Simulation summary

PBEsol+D3(BJ) run on Cs2SiSe3 (#12) (remark: doubtful: the differences between the cells may be largely numerical noise or rounding) finished: mean electron mass = 1.22 m_e
GFN1-xTB (tight binding) run on 3R-MoSe2 (R3m), +1.5% biaxial strain in the (0001) plane (remark: doubtful: it relaxed to a cell whose proportions differ from the given one's by over 8%) finished: hole mass (harmonic mean over directions) = 1.049 m_e, energy relative to the unstrained cell = 4.350 meV/atom, mean in-plane stress, positive in tension = 2.242 GPa; vs experiment: MoSe2 (P63/mmc): hole mass 0.6 m_e (monolayer, 80 K, micro-ARPES)
PBEsol run on PdNiGe2 (Pmc21), -2.25% uniaxial strain along [010] finished: longest distance from Ge to its first shell of neighbours = 2.891 Å, mean transverse strain = 0.855 %
SCAN run on BaSr2Ta3O9 (P4/mmm) (remark: doubtful) finished: density of states within about 0.4 eV of the Fermi level = 0.233 states/eV per atom
PBEsol run on ordered Ta0.25Nb0.75N (#5), C2 atomic arrangement with 38% mixed pairs finished: density = 10.05 g/cm³, mean distance to the nearest neighbour = 2.209 Å, lattice constant a = 10.49 Å, lattice constant b = 5.079 Å, lattice constant c = 6.428 Å, β of the conventional cell = 95.92 °
B3LYP run on yttrium cadmium selenide (Y2CdSe4) (#156), at 1 GPa finished: calculated band gap = 1.42 eV
PBE run on magnesium zinc oxide (MgZn2O3) (#36), under biaxial strain of +3% in the (001) plane finished: mean electron mass = 0.23 m_e
HSE06 run on GeSc2Te4, 2D slab, +0.8% uniaxial strain along the shortest lattice vector finished: calculated smallest direct gap = 1.665 eV